Computed values

Experimentally, In2O3 (R-3c) has a volume of 12.61 Å³/atom (diffraction). When rhombohedral indium(III) oxide is calculated with MACE-MPA-0 (machine-learned potential), the volume per atom is 13 Å^3/atom.

We ran PBEsol on Cs$_2$GeP$_2$ (space group Ibam) and found that its volume per atom is 33 Å^3/atom.

We ran MACE-MPA-0 (machine-learned potential) on GaAlNP (space group R3m) (+1% biaxial strain in the (0001) plane) and found that its volume per atom is 16 Å^3/atom.

When GaInB$_2$As$_4$ (space group Amm2) is calculated with r²SCAN, the volume per atom is 19 Å^3/atom.

When Zn$_4$Cs$_4$As$_3$P (space group Imm2) is calculated with PBEsol, the volume per atom is 29 Å^3/atom.

We ran PBEsol on CaNaP (space group P4/nmm) and found that its volume per atom is 28 Å^3/atom.

We ran PBEsol on Zn$_2$CdMg$_3$O$_6$ (space group P3m1) and found that its volume per atom is 13 Å^3/atom.

We ran LDA on vanadium digermanide (VGe$_2$) (space group I4/mmm) and found that its volume per atom is 14 Å^3/atom.

As measured, ScVO4 (I41/amd) at ambient pressure has a volume of 11.79 Å³/atom (296 K, diffraction). We ran r²SCAN on zircon-type scandium vanadate (space group I4$_1$/amd) (under an applied pressure of 8 GPa) and found that its volume per atom is 11 Å^3/atom.

We ran r²SCAN on Zn2CdHgS3Se (space group Amm2) (+1.5% biaxial strain in the (100) plane) and found that its volume per atom is 24 Å^3/atom.

When Sn$_3$CdSe$_4$ (space group P4/mmm) is calculated with PBEsol, the volume per atom is 25 Å^3/atom.

We ran PET-OMat-S+D3(BJ) (machine-learned potential) on Lu$_2$ZnO$_4$ (space group Fd$\bar{3}$m) and found that its volume per atom is 13 Å^3/atom.

Measurements on LaMg (Pm-3m) find a volume of 31.29 Å³/atom (diffraction). We ran r²SCAN-L on B2 LaMg and found that its volume per atom is 31 Å^3/atom.

When Al$_2$Ta (space group P6$_2$22) (under an applied pressure of 10 GPa) is calculated with rVV10, the volume per atom is 16 Å^3/atom.

As measured, unstrained TiO2 (P42/mnm) has a volume of 10.41 Å³/atom (diffraction). We ran GFN1-xTB (tight binding) on titanium dioxide (TiO$_2$) (space group Pna2$_1$) (ε_[010] = +1%, uniaxial) and found that its volume per atom is 21 Å^3/atom.

When Au$_2$Hf (space group P6/mmm) is calculated with N12, the volume per atom is 18 Å^3/atom.